crystal; space group; functional; volume [Å³/atom]; experiment
BeCAs2; I-42d; r2SCANh; 14.2; -
Ga7BSe20; Cm; rev-vdW-DF2; 24.5; -
Ca14CdZnO16; P4mm; HSE06; 13.5; -
AgO (silver(II) oxide); P4_2/nbc; r2SCAN; 13.9; AgO (C2/c): volume 13.33 Å³/atom (diffraction)
NaCaIrH6; F-43m; r2SCAN; 10.3; -
Ti3GaC; Pm-3m; r2SCAN; 14.2; -
MgZn4S5; I-4; r2SCAN; 20.2; -
NdCu6In6; Immm; r2SCAN; 17.7; -